{"compound": "La₂Zn₁₇ intermetallic", "space_group": "R3̄m, rhombohedral", "measured": "volume 16.89 Å³/atom (diffraction)", "method": "PET-OMat-S (machine-learned potential)", "cell volume per atom [Å3/atom]": 16.9}
{"compound": "Mo₆SiAs", "space_group": "Pm3̄, cubic", "method": "r²SCAN", "remark": "doubtful: it includes the strain energy of another functional's geometry", "formation energy from the elements [eV/atom]": -0.18}
{"compound": "KO₄Cl", "space_group": "F4̄3m, cubic", "measured": "KO4Cl (Pnma): band gap 6.0 eV (approximate value)", "method": "PBE+D3", "computed Eg [eV]": 4.83}
{"compound": "Th5Sn3", "space_group": "P63/mcm", "method": "r²SCAN", "remark": "doubtful", "mean density of states in a window of roughly ±0.4 eV centred on EF [states/eV per atom]": 0.765}
{"compound": "PbSi₅C₆", "space_group": "P31m, trigonal", "method": "PET-OMat-S (machine-learned potential)", "second-order elastic constant C44 [GPa]": 130.8, "Poisson's ratio νH in the Hill approximation": 0.173, "longitudinal wave velocity of the polycrystalline aggregate [km s⁻¹]": 8.783, "isotropic aggregate VS [km s⁻¹]": 5.524, "Debye temperature derived from elastic moduli [K]": 800.3}
{"compound": "Cu2InGaO4", "space_group": "P2/m", "system": "on the lattice of Cu2InAlO4", "method": "GGA-PBEsol", "softest optical mode frequency at q = 0 (negative if unstable) [1/cm]": 41.88}
{"compound": "cobalt chloride (CoCl₂)", "system": "atomically thin sheet, uniaxial strain of +1% in the sheet plane, transverse to the shortest primitive vector", "method": "GGA-PBE", "net spin moment [Bohr magnetons per atom]": 1.00}
{"compound": "bismuth manganese oxide (Bi₃MnO₆)", "space_group": "P31c, trigonal", "method": "PBE+U", "maximum spin magnetic moment on a single atom [μ_B]": 4.120}